DFT results

vdW-DF2 run on Na₂LiAg₂AuC₆ in C2 (remark: doubtful) finished: conduction-band effective mass = 0.41 m₀
DFT-r2SCAN run on TlCuAgInCl₆ in R3 finished: conduction-band effective mass = 0.56 m₀
DFT-PBEsol run on LuBiO₄ in C2/c finished: conduction-band effective mass = 0.24 m₀
DFT-PBEsol run on SrAlSiO₄F in C2/c finished: conduction-band effective mass = 0.43 m₀
mTASK run on CsGaSe₂ in C2/c (remark: doubtful) finished: conduction-band effective mass = 1.04 m₀
r2SCAN+rVV10 run on YGaTe₃ in Cmc2₁ finished: conduction-band effective mass = 0.28 m₀
DFT-r2SCAN run on MgAg2GeSe4 in I-4 finished: conduction-band effective mass = 0.14 m₀
DFT-r2SCAN run on YBO₂S in Cmc2₁ finished: conduction-band effective mass = 2.30 m₀
vdW-DF-cx run on Sc₃In₂Al₂N₇ in R3̄m finished: conduction-band effective mass = 0.39 m₀
DFT-r2SCAN run on Ga₄AlP₂As₃ in R3m finished: conduction-band effective mass = 0.12 m₀
DFT (LDA) run on SrSiTeO₆ in P6̄c2 finished: conduction-band effective mass = 0.52 m₀
DFT-r2SCAN run on Ta₃VO₁₀ in P1 (remark: doubtful) finished: conduction-band effective mass = 4.63 m₀
DFT-PBEsol run on Al₅P₄As in I4̄m2 (remark: doubtful) finished: conduction-band effective mass = 0.34 m₀
HSE06+D3(BJ) run on In₂Al₄Se₅S in Cm finished: conduction-band effective mass = 0.47 m₀
OFR2 run on Sr₂Ca₂AsS₂Cl in Imm2 (remark: doubtful) finished: conduction-band effective mass = 0.43 m₀
HLE16 run on CdGaAsS in R3m finished: conduction-band effective mass = 0.09 m₀
DFT-r2SCAN run on Y₄SeS₃Cl₄ in Fmm2 (remark: doubtful) finished: conduction-band effective mass = 0.75 m₀
DFT-r2SCAN run on calcium gallate (CaGa₂O₄) in P2₁ finished: conduction-band effective mass = 0.38 m₀
DFT-HSE06 run on CuGa₃P₂S₂ in P4̄m2 finished: conduction-band effective mass = 0.18 m₀
SG4 run on CsScO₂ in R3̄m finished: conduction-band effective mass = 0.42 m₀
MS-PBEl run on ScAuF4 in P4/mmm finished: conduction-band effective mass = 0.64 m₀
TASK run on ZnHfO₃ in R3̄ finished: conduction-band effective mass = 1.72 m₀
HSE12+SOC run on PbSnZn₂Te₄ in I4̄ finished: conduction-band effective mass = 0.44 m₀
PBEsol+D3 run on K₂Na₃H₅ in C2/m finished: conduction-band effective mass = 0.55 m₀
PBEsol+D3(BJ) run on InBiSb₂O₆ in Pc finished: conduction-band effective mass = 0.55 m₀
mTASK run on ScY2N3 in Immm (remark: doubtful) finished: conduction-band effective mass = 0.26 m₀
HSE06+D3(BJ) run on PtSe₂Cl₆ in P1̄ finished: conduction-band effective mass = 0.66 m₀
DFT-r2SCAN run on Cd₄ZnSe₅ in I4̄m2 finished: conduction-band effective mass = 0.10 m₀
TASK run on Pb₃MgS₂Se₂ in R3̄m finished: conduction-band effective mass = 0.30 m₀
SCAN+rVV10 run on KCuS in Pnma finished: conduction-band effective mass = 0.52 m₀
DFT-r2SCAN run on CuAu-ordered copper indium sulfide in P4̄m2 finished: conduction-band effective mass = 0.08 m₀ [experimental value: CuInS2 (I-42d): electron mass = 0.16 m_e]
DFT-PBEsol run on BeCd₂Hg₂Te₅ in P1 finished: conduction-band effective mass = 0.05 m₀